Computed values

Within r²SCAN+rVV10, cubic AuLa3O [Pm-3m, No. 221] is found to have a formation enthalpy of -1.51 eV atom⁻¹.
Within r2SCAN, hexagonal AcCu3 [P63/mmc, No. 194] is found to have a formation enthalpy of -0.06 eV atom⁻¹.
tetragonal LaSbSc [I4/mmm, No. 139] was studied in PBEsol, where its formation enthalpy equals -0.91 eV atom⁻¹.
Ru2P [Pnma] (no spin) was studied in r2SCAN, where its formation enthalpy equals -0.44 eV atom⁻¹.
Sr7CoRh8Te8O48 [P1] was studied in r2SCAN, where its formation enthalpy equals -1.52 eV atom⁻¹.
tetragonal AsIrLa [I41md, No. 109] was studied in PBEsol, where its formation enthalpy equals -1.01 eV atom⁻¹.
tetragonal GeLaRh [P4/nmm, No. 129] was studied in r2SCAN, where its formation enthalpy equals -0.93 eV atom⁻¹.
Within HSE06, tetragonal AgCu2PSe4 [P-42m, No. 111] is found to have a formation enthalpy of -0.15 eV atom⁻¹.
cubic Ca3OZn [Pm-3m, No. 221] was studied in r2SCAN, where its formation enthalpy equals -1.33 eV atom⁻¹.
Within r2SCAN, orthorhombic CsO6TaW [Ima2, No. 46] is found to have a formation enthalpy of -2.73 eV atom⁻¹.
TlBa7W8O32 [I-4] was studied in B3LYP, where its formation enthalpy equals -2.76 eV atom⁻¹.
monoclinic SbSc5Te5 [C2/m, No. 12] was studied in r²SCAN+rVV10, where its formation enthalpy equals -1.37 eV atom⁻¹.
orthorhombic IO3SeTb [Pnma, No. 62] was studied in r²SCAN+rVV10, where its formation enthalpy equals -2.03 eV atom⁻¹.
Within r2SCAN, monoclinic CGa3N3Si [Pm, No. 6] is found to have a formation enthalpy of -0.58 eV atom⁻¹.
cubic Ba2CaMoO6 [Fm-3m, No. 225] was studied in HSE06, where its formation enthalpy equals -2.72 eV atom⁻¹.
Within PBEsol, cubic NZn3Zr3 [Fd-3m, No. 227] is found to have a formation enthalpy of -0.84 eV atom⁻¹.
Within r²SCAN+D4, Y2N [R-3m] is found to have a formation enthalpy of -1.27 eV atom⁻¹.
tetragonal Be7Cd8HgO16 [I-4, No. 82] was studied in r²SCANh, where its formation enthalpy equals -1.81 eV atom⁻¹.
Within HSE06, cubic Al7GaLa8O24 [Pm-3m, No. 221] is found to have a formation enthalpy of -3.35 eV atom⁻¹.
tetragonal F6Mg2Mn [P42/mnm, No. 136] was studied in r²SCAN+rVV10, where its formation enthalpy equals -3.54 eV atom⁻¹.
triclinic Ag2AsO6V [P-1, No. 2] was studied in r2SCAN, where its formation enthalpy equals -1.42 eV atom⁻¹.
Within r2SCAN, cubic Cr4InLiS8 [F-43m, No. 216] is found to have a formation enthalpy of -1.10 eV atom⁻¹.
Within r2SCAN, cubic Co7IrPd24 [Pm-3m, No. 221] is found to have a formation enthalpy of 0.01 eV atom⁻¹.
Within r2SCAN, cubic Bi3Nd4 [I-43d, No. 220] is found to have a formation enthalpy of -1.03 eV atom⁻¹.
Within r²SCAN+rVV10, ZnTeF6 [R-3] is found to have a formation enthalpy of -2.30 eV atom⁻¹.
Within r²SCAN+D4, ScBr [R-3m] (no spin) is found to have a formation enthalpy of -1.27 eV atom⁻¹.
tetragonal Pd40Sn8TaY7 [I4/mmm, No. 139] was studied in PBEsol, where its formation enthalpy equals -0.68 eV atom⁻¹.
Within HSE06, orthorhombic CuMgO4V [Cmcm, No. 63] is found to have a formation enthalpy of -2.15 eV atom⁻¹.
In the lab, AlTi (P4/mmm) shows a formation enthalpy of -72.7 kJ/mol. γ-AlTi [P4/mmm, No. 123] was studied in r2SCAN, where its formation enthalpy equals -0.45 eV atom⁻¹.
AgZn2Al [R-3m] was studied in r²SCAN+rVV10, where its formation enthalpy equals 0.00 eV atom⁻¹.
As measured, Mg2O7V2 (phase not stated) has a formation enthalpy of -2836 kJ/mol, or -2.672 eV/atom (298 K). monoclinic Mg2O7V2 [C2/c, No. 15] was studied in r²SCAN+rVV10, where its formation enthalpy equals -2.81 eV atom⁻¹.
monoclinic HfO6Si2 [C2/c, No. 15] was studied in r2SCAN, where its formation enthalpy equals -3.27 eV atom⁻¹.